First-principles data

monoclinic CsIn<sub>4</sub>As<sub>3</sub>Se<sub>2</sub> (C2/c); r2SCAN+rVV10; volume: 31.2 Å³ per atom
trigonal HfSn<sub>2</sub>S<sub>6</sub> (P-31m); r2SCAN+rVV10; bulk modulus: 34 GPa
tetragonal CaNiGe<sub>3</sub> (I4mm), (101) facet, NSP calculation; DFT-r2SCAN; surface energy: 0.92 J/m²
inverse spinel magnesium orthotitanate (Imma); DFT-r2SCAN; bulk modulus: 160 GPa [measured: Mg2TiO4 (cubic inverse spinel, Fd-3m): bulk modulus 152 GPa (ultrasonic measurements)]
tetragonal Sc<sub>2</sub>Cu<sub>2</sub>Ag (I4/mmm), (105) facet; DFT-r2SCAN; work function: 3.75 eV
rhombohedral Ba<sub>3</sub>Pd<sub>2</sub> (R-3); DFT-r2SCAN; volume: 35.8 Å³ per atom
NiRh3 (Pm-3m); DFT-r2SCAN; shear modulus: 131 GPa; Young's modulus: 335 GPa
cubic NaSr<sub>3</sub>Ti<sub>4</sub>O<sub>12</sub> (Im-3m); DFT-r2SCAN; formation energy: -3.20 eV per atom
monoclinic Li<sub>4</sub>CaMg<sub>2</sub>Si<sub>2</sub>N<sub>6</sub> (C2/m); an estimate of Ce³⁺'s light (PBEsol ΔSCF and a learned potential's force constants); estimated Stokes shift of Ce³⁺: 0.30 eV; estimated width of each of Ce³⁺'s two emission bands at 300 K: 234 meV
vaterite-type yttrium borate (C2/c); an estimate of Ce³⁺'s light (r2SCAN+U ΔSCF and a learned potential's force constants, scaled to measurement); estimated energy of Ce³⁺'s 5d-4f emission: 3.22 eV
rhombohedral BaPbHfTiO<sub>6</sub> (R3m); DFT-r2SCAN; calculated least direct gap: 3.13 eV
Y2GaSi (P21/m); DFT-r2SCAN; formation energy: -0.86 eV per atom